Computed values

| formula | symmetry | system | functional | remark | result | experiment |
|---|---|---|---|---|---|---|
| SrRhSi3 | I4mm | - | rev-vdW-DF2 | - | energy of formation -0.61 eV/atom | - |
| Ba4CdTe5 | #139 | in the Ba4SrTe5 lattice | DFT (PBEsol) | without LO-TO splitting | top optical phonon 146 cm-1 | - |
| InTe | Fm-3m | - | PBEsol+SOC | - | density of states within about 0.2 eV of the Fermi level 0.468 states/eV per atom; mean Fermi velocity 9.894 10⁵ m/s | - |
| BeCu2SiS4 | I-42m | +3% biaxial strain in the (100) plane | r²SCAN+D4 | - | static permittivity 8.7 | - |
| ordered Cd0.2Hg0.4Zn0.4Se | #119 | - | HSE06 hybrid DFT | - | theoretical smallest direct gap 0.927 eV | - |
| BiNbO4 (bismuth orthoniobate) | #15 | (001)-plane biaxial strain: +1% | DFT (PBEsol) | - | volume 13.1 Å³/atom | unstrained BiNbO4 (P-1): volume 13.55 Å³/atom (diffraction) |
| ordered In0.5Al0.5BN2 | #6 | in the GaAlB2N4 lattice | DD-RSH-CAM | - | theoretical smallest direct gap 4.606 eV | - |
| PtAl4 | #139 | - | DFT-LDA | - | volume 15.1 Å³/atom | - |
| Zr3N2 | R-3m | -1.2% uniaxial strain along [1-100] | rev-vdW-DF2 | - | theoretical band gap 0.00 eV | - |
| SiGe2P4 | #227 | - | MACE-MPA-0 (machine-learned potential) | - | shear modulus (Hill average) 20.20 GPa; Young's modulus (Hill average) 56.01 GPa; elastic constant C11 93.30 GPa; elastic constant C12 76.46 GPa; elastic constant C44 35.79 GPa; highest zone-centre vibration of the computed cell 355.9 cm⁻¹ | - |
| Ti5VNiPd | #25 | (100)-plane biaxial strain: +1.5% | r2SCAN meta-GGA | - | volume 15.3 Å³/atom | - |
| ordered InP0.2As0.6Sb0.2 | #44 | - | LAK | - | mean electron mass 0.04 m_e | - |
| MoWO6 | Cmm2 | - | PBE0 | - | volume 13.9 Å³/atom | - |
| Au2HgSiSSe3 | Cm | - | DFT (PBEsol) | doubtful: it relaxed to a cell whose proportions differ from the given one's by over 8% | volume 23.5 Å³/atom | - |
| VPd2Pt | #123 | (100) biaxial strain, ε∥ = -2.4%, ε⊥ = 0 | r2SCAN meta-GGA | - | lowest optical phonon at the zone centre (negative if imaginary) 130.4 cm⁻¹ | - |
| ordered MgS0.5Se0.5 | #166 | under 10 GPa pressure | PET-OMAD-S (machine-learned potential) | - | volume 16.8 Å³/atom | - |